Computed values

r²SCAN gives Ba4SSe3 (space group P4/mmm) (remark: without LO-TO splitting) a maximum zone-center phonon frequency (no LO-TO splitting) of 195 cm^-1. When BaS3 (P-421m) is measured, the band gap is 2.51 eV (nanostructure, diffuse reflectance). r²SCAN gives tetragonal barium trisulfide (space group P4̄2₁m, tetragonal) a computed band gap Eg of 1.80 eV. r²SCAN gives cubic LiZrRuP (space group F4̄3m, cubic) a hole effective mass (harmonic mean over directions) of 0.637 m0. Measurements on VMoO5 (P4/n) find a = 6.608, c = 4.265 Å (diffraction). r2SCAN+D3(BJ) gives VMoO5 (space group P4/n) a lattice parameter along the a axis of 6.534 Å, a density ρ of 4.192 g/cm³, a mean nearest-neighbour distance of 1.717 Å and an average distance between Mo and its 4 nearest neighbours of 1.764 Å. r2SCAN+rVV10 gives tetragonal Hf₃TiPd₂ (space group P4mm, tetragonal) an enthalpy of formation of -0.50 eV/atom. r²SCAN predicts that monoclinic BaAu₂SiSe₂Te₂ (space group C2, monoclinic) (on the lattice of BaAg2SiSe2Te2) has a lowest Γ-point phonon frequency excluding acoustic modes (imaginary reported as negative) of 21.85 cm^-1. GGA-PBEsol predicts that tetragonal Hf₄AlPb (space group I422, tetragonal) (remark: doubtful) has a mixing enthalpy with respect to I4/mcm Hf₂Pb and I4/mcm Hf₂Al of -22.30 meV/atom. GGA-PBEsol gives rhombohedral AlGaN₂ (space group R3m, rhombohedral) (-1.6% biaxial strain in the (0001) plane) an atomic volume of 10.7 Å³/atom. AM05 predicts that monoclinic Hg₃NI₃ (space group Pm, monoclinic) has a lowest Γ-point phonon frequency excluding acoustic modes (imaginary reported as negative) of 11.88 cm^-1. GGA-PBEsol predicts that ZnCd4S4Te (space group I-4) has an electron band mass of 0.10 m0. GGA-PBEsol predicts that half-Heusler TiIrAs (space group F4̄3m, cubic) has a computed band gap Eg of 0.89 eV. WC predicts that Cs2TeN2 (space group R-3m) has an enthalpy of formation of -0.63 eV/atom. BLYP predicts that Mg6CdZn (space group I4/mmm) has an enthalpy of formation of -0.05 eV/atom. HSE predicts that Ti6Al2P (space group P-62m) (remark: doubtful: it includes the strain energy of another functional's geometry) has an enthalpy of formation of -0.63 eV/atom. MACE-MPA-0 (machine-learned potential) gives rhombohedral CoMnO₃ (space group R3, rhombohedral) (remark: without LO-TO splitting) a maximum zone-center phonon frequency (no LO-TO splitting) of 547 cm^-1. GGA-PBEsol gives Cd3ZnSe4 (space group P-4m2) (remark: doubtful) a lattice thermal conductivity at 300 K, averaged over x, y and z of 5.357 W/(m K), a lattice thermal conductivity perpendicular to the c axis at 300 K of 5.557 W/(m K), a κph ∥ c at 300 K of 4.957 W/(m K) and a Tr(κL)/3 at 300 K with zero isotopic mass variance of 5.462 W/(m K). PET-OMAD-S (machine-learned potential) predicts that cubic AlPb₃ (space group Pm3̄m, cubic) has an isotropic shear modulus μ (Hill approximation) of 8.30 GPa, a VRH-averaged elastic modulus E of 23.41 GPa, a maximum zone-centre vibrational frequency of the computational cell of 93.66 cm^-1, a ΔE_mix vs. Fm3̄m Pb and Fm3̄m Al of 166.5 meV/atom, a Poisson's ratio (Hill) of 0.410 and a speed of sound (longitudinal, polycrystalline) of 2.360 km/s. GGA-PBEsol predicts that triclinic Sn₃Pb₅O₁₂ (space group P1, triclinic) (+1% biaxial strain in the (001) plane) (remark: doubtful) has an ε(0) of 28.3. rev-vdW-DF2 gives tetragonal FeNi₃Al₄ (space group P4/mmm, tetragonal) (+2.4% biaxial strain in the (100) plane) a computed band gap Eg of 0.00 eV. GGA-PBEsol gives trigonal Hf₃V₂CN₄ (space group P3m1, trigonal) (on the lattice of Nb3V2CN4) (remark: doubtful) a maximum spin magnetic moment on a single atom of 0.126 Bohr magnetons. PBEsol+DMFT predicts that trigonal TaPd₂P₂ (space group P3̄m1, trigonal) has a largest long-lived d-shell local moment in the paramagnetic state of 0.008 Bohr magnetons, a largest instantaneous d-shell magnetic moment of 0.786 Bohr magnetons and a mass enhancement m*/m of 1.019. LDA gives trigonal KCu₃SSe (space group P3m1, trigonal) an electron band mass of 0.34 m0. AM05 gives cubic TiV₂Ru (space group F4̄3m, cubic) (at 9 GPa) a DOS within ~0.2 eV of EF of 1.060 states/eV per atom and an avg. Fermi velocity vF of 4.051 10⁵ m/s. rev-vdW-DF2 predicts that A15 Nb₃Bi has an atomic volume of 19.4 Å³/atom. optPBE-vdW gives MgCoGe (space group P4/nmm) (+0.75% biaxial strain in the (001) plane) a DOS within ~0.2 eV of EF of 0.696 states/eV per atom, an E_strained − E_unstrained of 0.898 meV/atom and an average in-plane stress (tensile positive) of 1.120 GPa. PBEsol+DMFT gives tetragonal PtCo₃Al₄ (space group P4/mmm, tetragonal) a largest long-lived d-shell local moment in the paramagnetic state of 0.123 Bohr magnetons, a largest instantaneous d-shell magnetic moment of 1.320 Bohr magnetons and a mass enhancement m*/m of 1.301. PET-MAD-S 1.6 (machine-learned potential) predicts that tetragonal Na₂Mg₂PSb (space group P4mm, tetragonal) (remark: without LO-TO splitting) has a maximum zone-center phonon frequency (no LO-TO splitting) of 320 cm^-1. MACE-MPA-0 (machine-learned potential) gives orthorhombic MgAlAsO (space group Pca2₁, orthorhombic) an enthalpy of formation of -1.50 eV/atom. r2SCAN+SOC predicts that monoclinic IrPt₅ (space group C2/m, monoclinic) has a DOS within ~0.2 eV of EF of 1.431 states/eV per atom. GGA-PBEsol gives rhombohedral Pb₄Ge₃Sn (space group R3m, rhombohedral) (remark: without LO-TO splitting) a maximum zone-center phonon frequency (no LO-TO splitting) of 226 cm^-1. PET-OMat-S (machine-learned potential) predicts that Ni2Ge (space group P63/mmc) (+0.5% biaxial strain in the (11-20) plane) has a lowest Γ-point phonon frequency excluding acoustic modes (imaginary reported as negative) of 90.68 cm^-1. r2SCAN+D3(BJ) predicts that tetragonal SrBrI (space group P4/nmm, tetragonal) has an atomic volume of 34.3 Å³/atom.